formula & symmetry & system & functional & remark & volume [Å3/atom] & experiment \\
\hline
alpha-Cr₂O₃ & - & -1% (101̄0) biaxial strain & rigid-ion Morse (force field) & - & 9.7 & unstrained Cr2O3 (R-3c): volume 9.64 Å³/atom (diffraction) \\
GeSb₂S₄ & I4̄m2 & - & PBEsol & - & 22.5 & - \\
PdRb₂C₂ & P3̄m1 & -1.5% (0001) biaxial strain & PET-MAD-S 1.6+D3(BJ) (machine-learned potential) & - & 24.9 & unstrained PdRb2C2 (P-3m1): volume 26.30 Å³/atom (diffraction) \\
CuAlMo₂ & Pmm2 & at 8 GPa & SevenNet-0 (machine-learned potential) & doubtful: it relaxed to a cell whose proportions differ from the given one's by over 8% & 13.9 & - \\
rhombohedral B₄C & R3̄m & - & PBEsol & - & 7.3 & - \\
HfGeSi₂O₈ & C2/m & - & r2SCAN & - & 9.3 & - \\
SnSi₅Ge₆ & Pm & - & r2SCAN & - & 22.5 & - \\
α-Ge & - & - & Tersoff (force field) & - & 22.6 & volume 22.63 Å³/atom (298 K, diffraction) \\